MACE-MPA-0 (machine-learned potential) run on CdPbSe2 in P-4m2 finished: mean atomic volume = 35.5 Å3/atom
PET-OMAD-S (machine-learned potential) run on Ruddlesden-Popper strontium orthostannate in No. 139, -0.8% isotropic strain within the (110) plane finished: mean atomic volume = 14.6 Å3/atom
DFT-PBE run on TaNbAsSb in Imm2, at 7.5 GPa finished: mean atomic volume = 18.6 Å3/atom
SevenNet-l3i5 (machine-learned potential) run on TiNbN2 in P4/mmm finished: mean atomic volume = 10.4 Å3/atom
DFT-PBE run on FePt3 in No. 123 finished: mean atomic volume = 14.9 Å3/atom [expt.: FePt3 (Pm-3m): volume 14.42 Å³/atom (diffraction)]
DFT-PBEsol run on Ti2NaCAs in No. 99, uniaxial strain ε = -3.6% along [100] finished: mean atomic volume = 18.9 Å3/atom
DFT-PBEsol run on CuCo in No. 74 finished: mean atomic volume = 11.0 Å3/atom
rSCAN run on cubic germanium selenide finished: mean atomic volume = 22.1 Å3/atom [expt.: GeSe (Pnma): volume 22.57 Å³/atom (diffraction)]
DFT-PBE run on LaZrC4 in C2/m finished: mean atomic volume = 13.8 Å3/atom
GFN1-xTB (tight binding) run on GeSi5 in No. 44, uniaxial strain ε = +2% along [001] finished: mean atomic volume = 22.5 Å3/atom
DFT-PBEsol run on TiPt6Si2 in No. 174, pressure: 9 GPa finished: mean atomic volume = 14.2 Å3/atom
DFT-PBE run on ZrGe2SiO8 in No. 143 finished: mean atomic volume = 20.0 Å3/atom